Simulation summary

| Formula | Space group | Case | Theory | Remark | Result | lab value |
|---|---|---|---|---|---|---|
| fcc platinum | - | - | LDA | - | bulk modulus 303 GPa | bulk modulus = 278.3 GPa (fcc) |
| WC-type niobium mononitride | - | biaxially strained by -4.5% in the (0001) plane | r2SCAN | - | lattice constant a 2.820 Å; lattice constant c 2.928 Å; density 8.804 g/cm³; mean distance to the nearest neighbour 2.190 Å; shortest distance from N to its first shell of neighbours 2.190 Å; longest distance from N to its first shell of neighbours 2.190 Å | unstrained NbN (P-6m2): a = 2.94, c = 2.79 Å (diffraction); unstrained NbN (cubic, Fm-3m): density = 8.36 g/cm³ (theoretical density) |
| ordered Sn₀.₅Ge₀.₅N | R3m, No. 160 | - | PET-OMat-S (machine-learned potential) | without LO-TO splitting | highest zone-center phonon 776 cm⁻¹ | - |
| ordered InAs₀.₂₅Sb₀.₇₅ | P4̄m2, No. 115 | - | PET-MAD-S 1.6 (machine-learned potential) | - | shear modulus (Hill average) 22.41 GPa; Young's modulus (Hill average) 57.90 GPa; elastic constant C11 82.00 GPa; elastic constant C12 20.84 GPa; elastic constant C13 36.67 GPa; elastic constant C33 64.61 GPa | - |
| Cd₂Zn₃Se₄Te | Imm2, No. 44 | biaxially strained by -3% in the (001) plane | PBE | doubtful | hole mass (harmonic mean over directions) 0.536 m_e | - |
| In4Al3P3As4 | R3m | +1% biaxial strain in the (0001) plane | PBE | - | energy relative to the unstrained cell 2.070 meV/atom; mean in-plane stress, positive in tension 1.275 GPa | - |
| TaCr₂ | Fd3̄m, No. 227 | - | LDA | - | theoretical band gap 0.00 eV | - |
| MgGd₂Ge₂ | P4/mbm, No. 127 | biaxially strained by +1% in the (100) plane | LDA (VWN) | - | magnetic moment 2.82 μB per atom | - |